Computed values

At the PBEsol level, hexagonal yttrium gallium oxide (YGaO3) (space group No. 194) shows a longitudinal speed of sound in a polycrystal of 6.987 km/s, a transverse speed of sound in a polycrystal of 3.632 km/s and an elastic Debye temperature of 524.5 K.
In experiments on BAs (F-43m), the volume is 13.63 Å³/atom (diffraction). At the GFN1-xTB (tight binding) level, wurtzite BAs shows a volume of 13.1 Å³/atom.
At the mBJ level, rhombohedral lithium hafnium oxide (Li8HfO6) (space group No. 148) (keeping the Li8CeO6 lattice) shows a computed band gap of 7.10 eV.
Experimentally, Na2CoCrF7 (Imma) has a saturation moment per atom of 0.00491 μB (spontaneous moment, extrapolated to 0 K, magnetisation). At the PBE+U level, Na2CoCrF7 (space group C2/m) shows a net magnetic moment of 0.27 μB/atom.
At the PBE+U level, orthorhombic scandium chromium oxide (Sc2Cr4O9) (space group No. 55) shows a volume of 11.8 Å³/atom.
At the LDA level, tetragonal ZnNdSbO (space group No. 129) ((001) biaxial strain, ε = -0.75%) shows a net magnetic moment of 0.78 μB/atom.
As measured, InF3 (R-3c) has a volume of 15.19 Å³/atom (diffraction). At the vdW-DF-C09 level, rhombohedral indium fluoride (InF3) (space group No. 167) (input structure in space group R-3c) shows a volume of 14.1 Å³/atom.
According to PBE+U, orthorhombic HfSiO4 (space group No. 65) has a mean electron effective mass of 0.52 m_e.
At the SevenNet-0 (machine-learned potential) level, trigonal lanthanum bismuth aluminum oxide (LaBiAl2O6) (space group No. 164) shows a shear modulus (Hill average) of 27.17 GPa, a Young's modulus (Hill average) of 77.03 GPa, an elastic constant C11 of 155.8 GPa, an elastic constant C12 of 151.2 GPa, an elastic constant C13 of 142.6 GPa and an elastic constant C33 of 249.1 GPa.
According to LDA, SrAu5 (space group P6/mmm) (+1.5% uniaxial strain along [0001]) has a lowest optical phonon at the zone centre (negative if imaginary) of 42.42 cm⁻¹.
At the r2SCAN level, monoclinic CdSbS2Br (space group No. 12) (+3% [100] uniaxial strain, lateral dimensions fixed) shows a lowest optical phonon at the zone centre (negative if imaginary) of 29.87 cm⁻¹, a mean electronic relative permittivity of 6.996 and a long-wavelength refractive index (mean over directions) of 2.645.
When Te (P3121) is measured, the band gap is 0.34 eV (at 10 K, by optical absorption, on a single crystal). At the PBE+D3(BJ) level, trigonal Te (space group P3121) (at 2 GPa) shows a computed band gap of 0.00 eV.
According to HSE06, a nanosheet of GeSSe (both in-plane lattice constants changed by -1.6%) (remark: doubtful: the step to a band edge, which was taken from another method's bands, may not hold here) has an electron affinity of 5.16 eV.
According to PBEsol+D3(BJ), a nanosheet of GaInSSe (uniaxial Δa/a_0 = -1%, with a the shortest lattice vector) has a mean electron effective mass of 0.20 m_e.
At the MACE-MPA-0 (machine-learned potential) level, rhombohedral BVC2 (space group No. 160) shows a lowest optical phonon at the zone centre (negative if imaginary) of 98.00 cm⁻¹.
At the PBEsol level, monoclinic zirconium vanadium selenide (ZrVSe4) (space group No. 7) shows a shortest distance from Se to its first shell of neighbours of 2.402 Å and a longest distance from Se to its first shell of neighbours of 2.753 Å.
Experiment gives unstrained SiO2 (P3221) a highest zone-centre phonon of 1157 cm⁻¹ (1.5 K, infrared reflectivity fit). According to CHGNet 0.3.0+D3(BJ) (machine-learned potential), alpha-quartz SiO2 (uniaxial [1-100] strain of +3%) (remark: without LO-TO splitting) has a highest zone-center phonon frequency of 1098 cm-1.
At the LDA level, cubic strontium lead zirconium oxide (Sr2PbZrO6) (space group No. 225) shows a volume of 14.4 Å³/atom.
When unstrained NaF (Fm-3m) is measured, the band gap is 11.0 eV. According to GW (G₀W₀@PBE), rock-salt NaF (space group Fm-3m) (+1.5% biaxial strain in the (111) plane, other dimensions held) has a computed smallest direct gap of 10.41 eV.
According to PBEsol, orthorhombic Sb2WS6 (space group No. 41) has a density of 4.973 g/cm³, a mean distance to the nearest neighbour of 2.350 Å, a lattice constant a of 6.841 Å, a lattice constant b of 18.33 Å, a lattice constant c of 6.602 Å and a mean distance from the S site to its first shell of neighbours of 2.491 Å.
At the r2SCAN level, monoclinic Mo2WGeSi5 (space group No. 8) (uniaxial [010] strain of -3.6%) shows a computed band gap of 0.00 eV.
According to EAM (force field), tetragonal Fe-Co-Pt compound Fe2Co3Pt3 (space group No. 115) has a bulk modulus of 203 GPa.
According to PET-OMat-S (machine-learned potential), tetragonal cobalt tungsten silicide (CoWSi2) (space group No. 123) has a lowest optical phonon at the zone centre (negative if imaginary) of 63.90 cm⁻¹.
At the PET-MAD-S 1.6 (machine-learned potential) level, monoclinic scandium indium gallium nitride (Sc2In3GaN6) (space group No. 8) ((001) biaxial strain, ε = -1.2%) shows a volume of 11.5 Å³/atom.
At the AM05 level, trigonal Zn8S7Se (space group No. 156) shows a computed smallest direct gap of 1.488 eV.
According to GW (G₀W₀@PBE), cubic SnSi3Ge4 (space group No. 215) ((111) biaxial strain, ε = -2.25%) has a computed band gap of 0.42 eV.
At the r2SCAN level, rhombohedral Ca2NCl (space group No. 166) (-3% [0001] uniaxial strain, lateral dimensions fixed) shows a mean electronic relative permittivity of 4.385.
At the PBEsol level, monoclinic ruthenium nickel germanide (RuNiGe2) (space group No. 11) ((001) biaxial strain, ε = +2.4%) shows a lattice constant a of 5.795 Å, a lattice constant b of 3.178 Å, a lattice constant c of 6.165 Å, a density of 8.923 g/cm³, a mean distance to the nearest neighbour of 2.410 Å and a shortest distance from Ni to its first shell of neighbours of 2.383 Å.
At the PBEsol level, rhombohedral Cu-Co-Ni compound Cu2Co3Ni3 (space group No. 166) (at 20 gigapascals) shows a net magnetic moment of 0.80 μB/atom.
As measured, NdCrO3 (Pm-3m) has a volume of 11.77 Å³/atom (diffraction). According to PBEsol, cubic neodymium chromium oxide (NdCrO3) (space group No. 221) (remark: not the ground state) has a volume of 11.0 Å³/atom.
At the PET-OMAD-S (machine-learned potential) level, a nanosheet of lead selenide (PbSe) shows a mean in-plane Young's modulus of the sheet of 16.51 N/m.
As measured, TiO2 (anatase, I41/amd) has an electron mass of 1 m_e (approximate). At the PBE level, hexagonal titanium oxide (TiO2) (space group No. 194) shows a mean electron effective mass of 1.03 m_e.